DFT results

C2H6N10O2 (P-1) by SevenNet-0+D3(BJ) (machine-learned potential) (remark: doubtful: it relaxed to a cell whose proportions differ from the given one's by over 8%) → energy of formation -0.1 eV/atom; vs experimental value: formation enthalpy 425.7 kJ/mol (oxygen bomb combustion calorimetry)
Ba3Hf2O7 (I4/mmm) by HSE06 (remark: doubtful: it includes the strain energy of another functional's geometry) → energy of formation -3.4 eV/atom
Na3Ba3Sb2Bi (P-62m) by PBEsol → energy of formation -0.8 eV/atom
MnPb3S2Te2 (R-3m) by PBEsol → energy of formation -0.3 eV/atom
FeSiAl (I4mm) by PET-OMat-S (machine-learned potential) → energy of formation -0.3 eV/atom
Al8P5As3 (Amm2), Amm2 configuration, 38% heteroatomic pairs by PBEsol → energy of formation -0.5 eV/atom
PdAg2Te (Cmcm) by r²SCAN → energy of formation -0.1 eV/atom
CdZnSSe (P2/m) by HSE06 (remark: doubtful: it includes the strain energy of another functional's geometry) → energy of formation -0.6 eV/atom